DFT results

Within r2SCAN+SOC, a neutral Y vacancy (site 2 of 2) in yttrium gallium telluride (Y₆GaTe₅) (C2/m) (36 atoms per supercell) is found to have a N(E) within ~0.4 eV of E_F of 0.369 states/eV per atom.
HfMo3S4Te2Se2 (Cm) was studied in PBEsol, where its atomic volume equals 21.3 A^3/atom.
RbTlS (R3m) was studied in WC, where its calculated largest gap near E_F equals 1.471 eV and its calculated occupied-unoccupied gap equals 1.471 eV.
Within r2SCAN, a substitutional Cu impurity at the Pt site in orthorhombic platinum silicide (Pnma) (Cu doping level: 6.25%) is found to have a N(E) within ~0.4 eV of E_F of 0.246 states/eV per atom.
the (110) intermetallic Nb₂W₆Mo₃ surface (C2/m) (slab thickness = 8.8 Å) was studied in PET-MAD-S 1.6 (machine-learned potential), where its surface energy equals 3.28 J m-2.
HfZrCN (P3m1) was studied in PET-OMat-S (machine-learned potential), where its elastic stiffness coefficient c44 equals 164.5 GPa and its ν_H equals 0.226.
A substitutional Bi impurity at the Se site in PbB₂Se₄ (I422) (1 out of 16) was studied in r2SCAN+rVV10, where its calculated largest gap near E_F equals 0.990 eV and its calculated occupied-unoccupied gap equals 0.322 eV.
scandium platinum zinc silicide (Sc₂Pt₄ZnSi₃) (P-4m2) was studied in HSE06, where its N(E) within ~0.4 eV of E_F equals 0.418 states/eV per atom.
Within HSE06, the (110) Ag₂BiSbSe₄ surface (Imma) (slab thickness = 14.3 Å) is found to have an electron affinity χ of 3.80 eV.
A neutral Sr vacancy in SrZn2AlSi (I4mm) (25-atom cell, from the pure elements) was studied in r2SCAN+SOC (remark: doubtful), where its energy of formation equals 3.30 eV.
Within vdW-DF3-opt1, a neutral O interstitial in Ti5Ge3N (P63/mcm) (36-atom cell) is found to have a N(E) within ~0.4 eV of E_F of 0.530 states/eV per atom.
Within MS-PBEl, the (100) facet of praseodymium cobalt silicide (PrCo₂Si₂) (I4/mmm) (slab thickness = 3.9 Å) is found to have a calculated band gap of 0.00 eV.
Within r2SCAN, a film, in (0001) orientation, of intermetallic Rh₂Pd₃ (t_film ≈ 11 Å, surface ∥ parent {111}_cubic, outermost Rh → Ru) is found to have a N(E) within ~0.2 eV of E_F of 1.442 states/eV per atom.
the (110) CsCl-type thorium monoselenide surface (slab thickness = 5.1 Å) was studied in HSEsol (remark: doubtful), where its N(E) within ~0.2 eV of E_F equals 0.587 states/eV per atom.
Within r2SCAN, strontium platinum antimonide (SrPtSb₂) (Cmcm) is found to have a ρ of 8.090 g/cm3, an avg. NN distance r_NN of 2.854 angstrom, a cell parameter a of 4.722 angstrom, a lattice parameter b of 18.16 angstrom, a lattice parameter c of 5.039 angstrom and an average distance d_avg from Sb to the 3 nearest atoms of 2.760 angstrom.
Pd5Ag (C2/m) was studied in HSE06, where its atomic volume equals 15.4 A^3/atom.
A neutral Si vacancy (site 1 of 4) in ordered Sn₀.₀₆₂₅Ge₀.₆₈₇₅Si₀.₂₅ (P1) (vs. pure elements, 32 atoms/cell) was studied in r2SCAN, where its energy of formation equals 2.76 eV.
Within r2SCAN+rVV10, vanadium nickel germanide (VNiGe) (P2₁/m) is found to have a formation energy per atom of -0.32 eV/atom.
Within PBEsol, a neutral Si vacancy (site 5 of 6) in Si₈CGe₇ (Cm) (32 atoms per supercell) is found to have a N(E) within ~0.4 eV of E_F of 0.169 states/eV per atom.
A 2D sheet of tungsten diselenide (WSe₂) was studied in TASK, where its IP equals 5.16 eV.
The (11-20) surface of AgInSe2 (R3m) (6.5 Å film) was studied in HSE06, where its calculated smallest valence-to-conduction band gap at the same k-point equals 1.556 eV. As measured, bulk AgInSe2 (chalcopyrite, I-42d) has a band gap of 1.23 eV (100 K, optical absorption).
platinum titanium silicide (Pt₄TiSi₃) (Cmm2) was studied in PET-OMat-S (machine-learned potential), where its frequency of the highest optical mode at Γ in the computed cell equals 326.2 cm-1.
The (11-20) facet of potassium hexafluoroarsenate (KAsF₆) (R-3m) (slab thickness = 3.7 Å) was studied in HSE06, where its IP equals 11.03 eV.
La₂OSe₂ (Cmc2₁) was studied in SevenNet-l3i5 (machine-learned potential) (remark: doubtful: it relaxed to a cell whose proportions differ from the given one's by over 8%; without LO-TO splitting), where its top zone-centre optical mode equals 319 cm-1.